DFT results

HSE03 run on tetragonal NaLiBeGeSe4 (I-4) finished: volume = 23.2 Å³/atom
r2SCAN run on Mg2Ir2Al (Immm) finished: volume = 16.8 Å³/atom
HSE06 run on Sc4Rh8Zn2InGe (C2/m) finished: volume = 15.1 Å³/atom
r2SCAN run on cubic CuBC4N4 (copper(I) tetracyanoborate) (P-43m) finished: volume = 15.6 Å³/atom
LDA run on monoclinic Sr4Mg4GaSn3 (Pm) finished: volume = 27.3 Å³/atom
MACE-MPA-0 (machine-learned potential) run on orthorhombic Ca2ZnO3 (Immm) finished: volume = 12.8 Å³/atom
PET-MAD-S 1.6 (machine-learned potential) run on hexagonal Pt3Sn (P63/mmc) finished: volume = 16.3 Å³/atom [experimental value: Pt3Sn (Pm-3m): volume = 16.00 Å³/atom (diffraction)]
r2SCAN+rVV10 run on tetragonal BaAuNiSn2 (P4/nmm) finished: volume = 23.5 Å³/atom
r2SCAN run on Ga2S3 (I41md) finished: volume = 24.4 Å³/atom [experimental value: Ga2S3 (Cc): volume = 21.34 Å³/atom (294 K, diffraction)]
PBEsol run on SnSi3C2Ge2 (P3m1) finished: volume = 16.9 Å³/atom
PET-OMat-S (machine-learned potential) run on tetragonal TiMnCo2 (P4/mmm) finished: volume = 12.5 Å³/atom
r2SCAN run on Li8Pb3 (C2/m) finished: volume = 18.9 Å³/atom [experimental value: Li8Pb3 (R-3m): volume = 19.03 Å³/atom (diffraction)]
r2SCAN run on tetragonal LiAgScAlSe4 (I-4) finished: volume = 25.4 Å³/atom
HSE06 run on LaB4C4 (P-6m2) finished: volume = 12.9 Å³/atom
r2SCAN run on orthorhombic RuCrP2 (Pmc21) finished: volume = 12.6 Å³/atom
PBEsol run on monoclinic Ba2CaAg2S4 (C2/m) finished: volume = 23.5 Å³/atom
r2SCAN run on orthorhombic La4NiPdN4 (Cmmm) finished: volume = 17.5 Å³/atom
r2SCAN run on rhombohedral MgLa2MnO6 (R-3) finished: volume = 11.6 Å³/atom
r2SCAN run on W5Cr (C2/m) finished: volume = 15.3 Å³/atom
rigid-ion Morse (force field) run on trigonal Mg2SiO4 (dimagnesium silicate) (P-3m1) finished: volume = 10.8 Å³/atom [experimental value: Mg2SiO4 (Pnma): volume = 10.37 Å³/atom (295 K, diffraction)]
r2SCAN run on tetragonal AgBi2SbTe4 (I4/mmm) finished: volume = 31.3 Å³/atom
PBEsol run on rhombohedral Fe6Ga (R-3m) finished: volume = 11.2 Å³/atom
EAM (force field) run on Fe4Pd2Pt3 (Fmm2) finished: volume = 13.1 Å³/atom
r2SCAN run on rhombohedral V3AgS6 (R-3) finished: volume = 18.3 Å³/atom
MACE-MPA-0 (machine-learned potential) run on monoclinic Mn2Fe3Co2 (C2/m) finished: volume = 11.4 Å³/atom
rigid-ion Morse (force field) run on triclinic ordered Ba0.5Sr0.5Al2O4 (P1) finished: volume = 13.9 Å³/atom
HISS+SOC run on AlB2-type BaGa2 (P6/mmm) finished: volume = 28.9 Å³/atom
PBEsol run on orthorhombic Mo3Ag (Cmmm) finished: volume = 15.6 Å³/atom
r2SCAN run on RaBe2P2 (I4/mmm) finished: volume = 18.9 Å³/atom
PET-OMAD-S (machine-learned potential) run on monoclinic Sr2Pd6Ga (C2/m) finished: volume = 18.6 Å³/atom
HSE06 run on hexagonal LiO (dilithium peroxide) (P-6m2) finished: volume = 8.2 Å³/atom [experimental value: LiO (P63/mmc): volume = 8.37 Å³/atom (diffraction)]
HSE06 run on triclinic Be2SnPbPAs3 (P1) finished: volume = 21.9 Å³/atom